{"compound": "Al5AsN3P", "space_group": "Imm2", "method": "PET-MAD-S 1.6 (machine-learned potential)", "bulk modulus K [GPa]": 143}
{"compound": "TiNb2Ge", "space_group": "Cmcm", "method": "DFT (PBEsol)", "bulk modulus K [GPa]": 169}
{"compound": "AlC2TiV2", "space_group": "P63/mmc", "method": "HSE06 hybrid DFT", "bulk modulus K [GPa]": 212}
{"compound": "RbSc2Se4Tl", "space_group": "P-6m2", "system": "at the lattice parameters of RbTlSc2S4", "method": "DFT (PBEsol)", "bulk modulus K [GPa]": 77}
{"compound": "FeP", "space_group": "I4/mmm", "method": "r2SCAN meta-GGA", "bulk modulus K [GPa]": 109, "observed": "FeP (MnP-type orthorhombic, Pnma): bulk modulus = 205 GPa (high-pressure diffraction)"}
{"compound": "BaO6Ta4", "space_group": "P4/mmm", "method": "MACE-MPA-0 (machine-learned potential)", "bulk modulus K [GPa]": 192}
{"compound": "AlCu2Nb", "space_group": "P63/mmc", "method": "PET-OMat-S (machine-learned potential)", "bulk modulus K [GPa]": 148}
{"compound": "CLu3Pb", "space_group": "Pm-3m", "method": "r2SCAN meta-GGA", "bulk modulus K [GPa]": 92}
{"compound": "IrMgRuSn", "space_group": "F-43m", "method": "DFT (PBEsol)", "bulk modulus K [GPa]": 189}
{"compound": "C7H5As", "space_group": "Pc", "method": "r2SCAN+D3(BJ)", "bulk modulus K [GPa]": 7}
{"compound": "Fe2Ni5W", "space_group": "I4/mmm", "method": "r2SCAN meta-GGA", "bulk modulus K [GPa]": 223}
{"compound": "CdCl3Na", "space_group": "R-3", "method": "MACE-MPA-0 (machine-learned potential)", "bulk modulus K [GPa]": 24}
{"compound": "SiTiZr", "space_group": "I4/mmm", "method": "r2SCAN meta-GGA", "bulk modulus K [GPa]": 136}
{"compound": "CuHf6Mo", "space_group": "Pmmm", "system": "at the lattice parameters of Ti6MoCu", "method": "DFT (PBEsol)", "bulk modulus K [GPa]": 255}
{"compound": "Co2NiCu3", "space_group": "P3m1", "method": "EAM (force field)", "bulk modulus K [GPa]": 141}
{"compound": "Co3Cu6TiZr2", "space_group": "Cmmm", "method": "EAM (force field)", "remark": "doubtful: it relaxed to a cell whose proportions differ from the given one's by over 8%", "bulk modulus K [GPa]": 125}
{"compound": "TaMoV2GeSi", "space_group": "Pm", "method": "PET-OMat-S (machine-learned potential)", "bulk modulus K [GPa]": 191}
{"compound": "BaPrAlO4", "space_group": "I4mm", "method": "SevenNet-l3i5 (machine-learned potential)", "remark": "doubtful: it relaxed to a cell whose proportions differ from the given one's by over 8%", "bulk modulus K [GPa]": 114}
{"compound": "CaSe2Y", "space_group": "P63/mmc", "method": "SevenNet-l3i5 (machine-learned potential)", "bulk modulus K [GPa]": 53}
{"compound": "Mn2S4Ta", "space_group": "C2/m", "method": "SevenNet-0 (machine-learned potential)", "bulk modulus K [GPa]": 88}
{"compound": "AsB2N", "space_group": "P-4m2", "method": "HSE06 hybrid DFT", "bulk modulus K [GPa]": 225}
{"compound": "CsIrS2", "space_group": "R3m", "method": "optB88-vdW", "bulk modulus K [GPa]": 76}
{"compound": "Mg2AuAlTe4", "space_group": "I-42m", "system": "on the lattice of Mg2AgAlTe4", "method": "r2SCAN meta-GGA", "bulk modulus K [GPa]": 43}
{"compound": "AcLaTl2Te3Se", "space_group": "C2/m", "system": "Cm order with 42% unlike pairs", "method": "PET-OMat-S (machine-learned potential)", "bulk modulus K [GPa]": 25}